Computed values

CaCN2 (C2/m), under -0.5% of biaxial strain in the (0001) plane; GGA-PBEsol; lattice constant a 6.312 Å; lattice constant b 3.645 Å; lattice constant c 5.369 Å
Hf2CO (R-3m, #166), neutral O monovacancy, 28-atom cell, from the pure elements; GGA-PBEsol (remark: doubtful); formation energy 4.51 eV
Ga3Al2As5 (R3m); PBE+D3(BJ); calculated band gap 0.73 eV; vs experiment: Al0.40Ga0.60As (alloy, F-43m): band gap 1.92 eV (film, 296 K, band-edge photoluminescence peak energy, composition by AES)
GeTe (Pnma, #62), (100) slab, 6.0 Å film; GGA-PBE; surface energy 0.07 J/m²
BC31, ultrathin sheet; GGA-PBEsol; calculated gap between filled and empty levels 0.000 eV
Ti2Pt2SiGe (P-4m2); LDA; lattice constant a 4.126 Å; lattice constant c 11.68 Å
hexagonal CdTe, (11-20) slab, 11.5 Å film; HSE06@PBE; calculated smallest direct gap 2.196 eV; vs experiment: CdTe (P63mc): band gap 1.47 eV (film, UV-Vis absorption)
CuInAl (Fmmm, #69), (110) slab, 8.8 Å film; PET-MAD-S 1.6 (machine-learned potential); surface energy 0.76 J/m²
zinc-blende InP (F-43m), (110) surface, 10.5 Å film; MACE-MPA-0 (machine-learned potential); surface energy 0.57 J/m²; vs experiment: surface energy 0.86 J/m² ((110) face, fracture surface energy)
rhombohedral Sb (R-3m), Pb substituting for Sb, 1 in 32; SevenNet-l3i5 (machine-learned potential); substitution energy 0.06 eV
Pt2GeSi (Pmc21); PET-MAD-S 1.6 (machine-learned potential); volume 15.8 Å³ per atom
KH2P (P21/m, #11); GGA-PBEsol; hole mass (harmonic mean over directions) 0.686 m_e
ordered Mg0.5Zn0.5Te (R3m, #160), In on the Zn site, 1 in 7; MACE-MPA-0+D3(BJ) (machine-learned potential); substitution energy 0.45 eV
Bi2Te3 (R-3m, #166), ultrathin sheet, 1 layer; PBE+D3(BJ); electron affinity 4.31 eV; vs experiment: Bi2Te3 (R-3m): electron affinity 5.2 eV
In3As2Sb (I-4m2), (100) surface, 4.4 Å film; SCAN; ionization energy 4.95 eV
Mn2AlB2 MAB phase (Cmmm), Mo substituting for Mn, 1 in 10; GGA-PBE; substitution energy 0.51 eV